Simulation summary

- FePt2Ni in P4/mmm: DFT (r2SCAN) total magnetic moment per atom 1.29 Bohr magnetons per atom
- monoclinic Sc2Ge2Se7 in C2/m: DFT-PBEsol formation energy per atom -0.69 eV/atom
- orthorhombic AlPb2NbO6 in Amm2: DFT-PBEsol orientationally averaged effective hole mass (harmonic average) 0.457 m₀
- cubic Ba2CoUO6 in Fm-3m: hybrid DFT (HSE06) highest spin magnetic moment among all atomic sites 2.641 μ_B
- orthorhombic Mg8SeTe7 in Pmm2: hybrid DFT (HSE06) calculated direct band gap 3.047 eV, orientationally averaged effective hole mass (harmonic average) 0.448 m₀
- tetragonal V6MoFe in P4/mmm: DFT (r2SCAN) average volume per atom 13.0 A^3/atom
- rhombohedral HgZn4Te5 in R3m: PET-MAD-S 1.6 (machine-learned potential) average volume per atom 29.8 A^3/atom
- cubic Rb2PdH6 in Fm-3m, (001) plane strained biaxially by +1%: DFT (r2SCAN) average volume per atom 17.4 A^3/atom
- Ba3Bi4O9 in R32: LC-ωPBE calculated direct band gap 6.827 eV
- tetragonal K5AgO2Po in P4/mmm: DFT-PBEsol formation energy per atom -0.97 eV/atom
- orthorhombic Ca3AlN3 in Cmcm: SevenNet-l3i5 (machine-learned potential) formation energy per atom -0.97 eV/atom
- hexagonal UAgSn in P6_3/mmc: DFT-PBEsol density of states within about 0.2 eV of the Fermi energy 1.403 states/eV per atom, spin polarization near the Fermi level 45.58 %, polycrystalline shear modulus in the Voigt-Reuss-Hill approximation 46.34 GPa, VRH Young's modulus 120.8 GPa, C11 159.0 GPa, C12 94.80 GPa
- triclinic C8H6I4 in P-1: PBE0 calculated band gap 4.02 eV
- tetragonal Mg2WMo in P4mm: BEEF-vdW density of states within about 0.2 eV of the Fermi energy 0.757 states/eV per atom, average band velocity magnitude at EF 3.292 10⁵ m/s
- tetragonal Pt4Mn3Fe in I4/mmm: DFT-PBEsol (remark: not the ground state) lowest zone-centre optic mode frequency (negative when imaginary) 62.83 cm⁻¹
- rhombohedral Fe3N2 in R-3c, 120-degree spin ordering: AM05 calculated band gap 0.00 eV
- tetragonal AgCuAl2S4 in I-42m, pressure: 20 GPa: vdW-DF3-opt2 calculated direct band gap 2.105 eV
- rhombohedral HfSn3S7Se in R3m, (0001) plane strained biaxially by -0.8%: DFT-PBEsol calculated direct band gap 0.543 eV
- Te3As4 in R-3m, -2.4% biaxial strain in the (0001) plane: r²SCAN+D3(BJ) (remark: doubtful: the k-mesh, or the interpolation on it, may be too coarse) density of states within about 0.2 eV of the Fermi energy 0.134 states/eV per atom
- C2N2S in Pbca, +3% biaxial strain in the (100) plane, other dimensions held: GW (G0W0@PBE) calculated direct band gap 7.005 eV
- triclinic C10H12N4O5S in P1: rVV10 average volume per atom 9.3 A^3/atom [experimental value: volume 9.57 Å³/atom (293 K, diffraction)]
- monoclinic ZrNi3Ge2Si2 in Pm, applied [010]–[100] shear of +5.4%: DFT (r2SCAN) density of states within about 0.2 eV of the Fermi energy 0.365 states/eV per atom, strain energy Es 7.792 meV/atom, tangential stress 3.210 GPa
- trigonal KMoOsO6 in P-31c: hybrid DFT (HSE06) (remark: doubtful) total magnetic moment per atom 0.33 Bohr magnetons per atom
- monoclinic germanium(IV) sulfide in P2_1/c, lattice fixed to that of SiS2: evGW@r²SCAN calculated direct band gap 3.908 eV